DFT results

Within r2SCAN+U+rVV10, rhombohedral dibismuth tritelluride is found to have a calculated energy gap of 0.7 eV. Measurements on it find a band gap of 0.17 eV (rhombohedral tetradymite).
Within evGW0, YMoN3 [C2/c] is found to have a calculated energy gap of 3.2 eV.
Within HSE06 with spin-orbit coupling, Ag2Ga2SSe3 [C2] is found to have a calculated energy gap of 1.6 eV.
Within HSE06 hybrid DFT, Au4CdGe2S7 [Cc] is found to have a calculated energy gap of 2.2 eV.
Within DD-r2SCANH with spin-orbit coupling, HgMg2Se5Zn2 [I-4m2] is found to have a calculated energy gap of 2.2 eV.
Within HSE06 hybrid DFT, Mo2O6W [P42/mnm] is found to have a calculated energy gap of 0.2 eV.
Te2TlTm [R-3m] was studied in r2SCAN+rVV10 (remark: 4f levels left out), where its calculated energy gap equals 0.8 eV.
CaInPd2 [P63/mmc] was studied in r2SCAN meta-GGA, where its calculated energy gap equals 0.0 eV.